Q: What does DFT-PBE give for GeHfNiSi (Pm)?
A: The density of states within about 0.2 eV of the Fermi level is 0.521 states/eV per atom.

Q: What does HSE06@PBE give for Al4PSb3 (P-4m2) (sheared by +4.5% between the [001] and [110] axes)?
A: The computed band gap is 1.3 eV.

Measurements on unstrained Br3CdCs (P63/mmc) find an optical gap of 4.1 eV (experimental value quoted from earlier work).
Q: What does PBE0 give for Br3CdCs (P63/mmc) (+1% [0001] uniaxial strain)?
A: The computed band gap is 4.7 eV.

Task: estimate the GW (G0W0@PBEsol) result for SnGe3Se4 (Pm).
Answer: computed band gap 0.8 eV

Q: What does PBE+D3(BJ) give for INbP (P-6m2)?
A: The density of states within about 0.2 eV of the Fermi level is 0.600 states/eV per atom.

In the lab, unstrained CsSnCl1.5Br1.5 (alloy, Pm-3m) shows a band gap of 2.26 eV (diffuse reflectance).
Task: estimate the HSE06@PBE result for Br3Cl3Cs2Sn2 (P4mm) (ε_biax = +1.6% in the (110) plane, all other strains zero).
Answer: computed band gap 1.4 eV

Q: What does DFT-PBEsol give for Sc2InN3 (P4/mmm)?
A: The elastic constant C33 is 336.2 GPa, the elastic constant C44 is 138.5 GPa, the Poisson's ratio (Hill average) is 0.228, the longitudinal speed of sound in a polycrystal is 8.017 km/s, the transverse speed of sound in a polycrystal is 4.758 km/s and the elastic Debye temperature is 692.0 K.

Task: estimate the DFT-PBE result for ScBN2 (Pna21).
Answer: lattice constant a 5.000 Å, lattice constant b 6.416 Å, lattice constant c 4.631 Å, density 3.746 g/cm³ and mean distance to the nearest neighbour 1.697 Å

Q: What does SCAN give for a two-dimensional (2D) nanosheet of BiClTe (uniaxial strain εxx = -0.8%, x ∥ shortest lattice vector)?
A: The energy relative to the unstrained cell is 0.350 meV/atom and the uniaxial stress, positive in tension is -0.236 N/m.

When F4FeRb (Pbcm) is measured, the volume is 15.10 Å³/atom (diffraction).
Task: estimate the DFT-PBEsol result for F4FeRb (P4/mmm).
Answer: volume 16 Å³/atom

Q: What does PBE+D4 give for As2GaIn2Sb (P3m1)?
A: The computed band gap is 0.0 eV.

Q: What does DFT-PBE give for CHf2N2Zr (P-3m1)?
A: The computed band gap is 0.0 eV.